First-principles data

* cubic Sn in #221: DFT-PBE elastic constant C44 5.17 GPa
* hexagonal C2 In2 K1 Tl1 in #187: PET-MAD-S 1.6 (machine-learned potential) elastic constant C44 15.49 GPa
* trigonal In2 Pd9 Sn1 in #164: PET-OMat-S (machine-learned potential) elastic constant C44 34.65 GPa, Poisson's ratio (Hill average) 0.369, longitudinal speed of sound in a polycrystal 4.212 km/s, transverse speed of sound in a polycrystal 1.919 km/s, elastic Debye temperature 253.1 K
* ZrSSe in P-3m1: PBE+D3(BJ) elastic constant C44 13.46 GPa, Poisson's ratio (Hill average) 0.213
* tetragonal Ta1 Te4 in #124: MACE-MPA-0 (machine-learned potential) elastic constant C44 22.52 GPa, Poisson's ratio (Hill average) 0.240, longitudinal speed of sound in a polycrystal 3.037 km/s, transverse speed of sound in a polycrystal 1.777 km/s, elastic Debye temperature 189.3 K
* cuprite-structure Ag2O: DFT (LDA) elastic constant C44 -3.79 GPa
* rocksalt TiB in #225: DFT-PBEsol elastic constant C44 43.96 GPa, Poisson's ratio (Hill average) 0.303, longitudinal speed of sound in a polycrystal 8.292 km/s, transverse speed of sound in a polycrystal 4.411 km/s, elastic Debye temperature 653.5 K; vs experimental value: TiB (Pnma): Debye temperature 662 K (calorimetric, traces of TiB2, low-temperature specific heat)
* rhombohedral Au1 Rh1 Sn2 Zr2 in #160: MACE-MPA-0 (machine-learned potential) elastic constant C44 44.82 GPa, Poisson's ratio (Hill average) 0.318, longitudinal speed of sound in a polycrystal 4.505 km/s, transverse speed of sound in a polycrystal 2.326 km/s, elastic Debye temperature 275.6 K
* hexagonal H6 Lu1 O6 Y1 in #174: MACE-MPA-0 (machine-learned potential) (remark: doubtful: the cell is unstable against strain in DFT) elastic constant C44 21.63 GPa, Poisson's ratio (Hill average) 0.354, longitudinal speed of sound in a polycrystal 4.562 km/s, transverse speed of sound in a polycrystal 2.167 km/s, elastic Debye temperature 355.0 K
* BaCoAgIn2 in I4mm: SevenNet-0 (machine-learned potential) elastic constant C44 16.50 GPa, Poisson's ratio (Hill average) 0.365, longitudinal speed of sound in a polycrystal 3.036 km/s, transverse speed of sound in a polycrystal 1.401 km/s, elastic Debye temperature 159.6 K
* hexagonal Ga1 Ir2 Pb1 in #187: PET-OMAD-S (machine-learned potential) elastic constant C44 87.31 GPa, Poisson's ratio (Hill average) 0.398
* tetragonal Fe1 Mn1 Ni6 in #123: SevenNet-0 (machine-learned potential) elastic constant C44 76.17 GPa
* CuAu-ordered Ga2PAs in P-4m2: GFN1-xTB (tight binding) elastic constant C44 40.28 GPa, Poisson's ratio (Hill average) 0.279, Vickers hardness (empirical estimate) 4.931 GPa, longitudinal speed of sound in a polycrystal 4.923 km/s, transverse speed of sound in a polycrystal 2.727 km/s, elastic Debye temperature 317.1 K
* rhombohedral Cu3 In1 S3 in #148: MACE-MPA-0 (machine-learned potential) elastic constant C44 23.06 GPa, Poisson's ratio (Hill average) 0.311, longitudinal speed of sound in a polycrystal 4.058 km/s, transverse speed of sound in a polycrystal 2.125 km/s, elastic Debye temperature 269.4 K
* tetragonal Cu1 O1 in #131: SevenNet-l3i5 (machine-learned potential) elastic constant C44 11.36 GPa, Poisson's ratio (Hill average) 0.424, longitudinal speed of sound in a polycrystal 5.343 km/s, transverse speed of sound in a polycrystal 1.939 km/s, elastic Debye temperature 293.6 K; vs experimental value: Cu1 O1 (C2/c): Poisson's ratio 0.31 (polycrystal, measured elastic data extrapolated to full density), Debye temperature 390 K (calorimetric, low-temperature heat capacity)
* CuAu-ordered Ga0.5Al0.5N in #115: MACE-MPA-0 (machine-learned potential) elastic constant C44 156.5 GPa
* Pt in Fm-3m: DFT (LDA) elastic constant C44 84.14 GPa, Poisson's ratio (Hill average) 0.401, longitudinal speed of sound in a polycrystal 4.265 km/s, transverse speed of sound in a polycrystal 1.736 km/s, elastic Debye temperature 238.8 K; vs experimental value: C44 77 GPa (extrapolated to 0 K), Poisson's ratio 0.38 (polycrystal, 295 K), longitudinal speed of sound 3.96 km/s (polycrystal, 293 K), transverse speed of sound 1730 m/s (293 K), Debye temperature 240 K (compiled low-temperature limit)
* rhombohedral Pb2 Pd2 Sc1 Ta1 in #160: PET-OMat-S (machine-learned potential) elastic constant C44 33.97 GPa
* trigonal Ge1 Pb3 Sn2 in #156: PET-OMat-S (machine-learned potential) elastic constant C44 9.84 GPa, Poisson's ratio (Hill average) 0.338, longitudinal speed of sound in a polycrystal 2.563 km/s, transverse speed of sound in a polycrystal 1.267 km/s, elastic Debye temperature 126.2 K
* cubic Li in #225: AM05 elastic constant C44 12.71 GPa, Poisson's ratio (Hill average) 0.300; vs experimental value: Li (bcc, Im-3m): Poisson's ratio 0.36 (298 K)
* trigonal In6 N5 P1 in #156: GFN1-xTB (tight binding) elastic constant C44 18.44 GPa
* tetragonal Co1 Ni2 Pd1 in #123: EAM (force field) elastic constant C44 83.59 GPa, Poisson's ratio (Hill average) 0.341, longitudinal speed of sound in a polycrystal 4.879 km/s, transverse speed of sound in a polycrystal 2.397 km/s, elastic Debye temperature 349.0 K
* hexagonal Cr1 Mo1 N2 in #194: MACE-MPA-0 (machine-learned potential) elastic constant C44 200.8 GPa, Poisson's ratio (Hill average) 0.290, longitudinal speed of sound in a polycrystal 9.114 km/s, transverse speed of sound in a polycrystal 4.958 km/s, elastic Debye temperature 782.4 K
* rhombohedral C1 Cr1 N1 Nb1 in #160: PET-OMat-S (machine-learned potential) elastic constant C44 28.95 GPa, Poisson's ratio (Hill average) 0.374, longitudinal speed of sound in a polycrystal 7.071 km/s, transverse speed of sound in a polycrystal 3.175 km/s, elastic Debye temperature 492.7 K
* tetragonal Al1 C2 Hf1 in #123: PET-OMat-S (machine-learned potential) elastic constant C44 106.2 GPa, Poisson's ratio (Hill average) 0.248, longitudinal speed of sound in a polycrystal 6.583 km/s, transverse speed of sound in a polycrystal 3.811 km/s, elastic Debye temperature 558.6 K
* tetragonal Al1 Sb2 Tl1 in #115, constrained to the InAlSb2 lattice: DFT-PBEsol elastic constant C44 26.96 GPa, Poisson's ratio (Hill average) 0.324, longitudinal speed of sound in a polycrystal 3.507 km/s, transverse speed of sound in a polycrystal 1.791 km/s, elastic Debye temperature 188.5 K
* InGaS3 in R-3: MACE-MPA-0 (machine-learned potential) elastic constant C44 15.69 GPa
* tetragonal Nb1 O6 Rb2 Ta1 in #123: MACE-MPA-0 (machine-learned potential) elastic constant C44 102.2 GPa, Poisson's ratio (Hill average) 0.227, longitudinal speed of sound in a polycrystal 6.969 km/s, transverse speed of sound in a polycrystal 4.142 km/s, elastic Debye temperature 571.3 K
* tetragonal Ba1 O6 Pb1 Sn2 in #123: MACE-MPA-0 (machine-learned potential) elastic constant C44 77.48 GPa, Poisson's ratio (Hill average) 0.258, longitudinal speed of sound in a polycrystal 5.555 km/s, transverse speed of sound in a polycrystal 3.171 km/s, elastic Debye temperature 432.0 K
* tetragonal C5 Si4 Zr1 in #82: SevenNet-l3i5 (machine-learned potential) elastic constant C44 119.0 GPa, Poisson's ratio (Hill average) 0.295, longitudinal speed of sound in a polycrystal 8.897 km/s, transverse speed of sound in a polycrystal 4.797 km/s, elastic Debye temperature 709.5 K
* tetragonal Bi2 Cd1 in #98: PET-MAD-S 1.6 (machine-learned potential) elastic constant C44 16.75 GPa, Poisson's ratio (Hill average) 0.322
* La2PbSnO6 in R-3: SevenNet-l3i5 (machine-learned potential) elastic constant C44 33.20 GPa, Poisson's ratio (Hill average) 0.313, longitudinal speed of sound in a polycrystal 4.465 km/s, transverse speed of sound in a polycrystal 2.328 km/s, elastic Debye temperature 303.9 K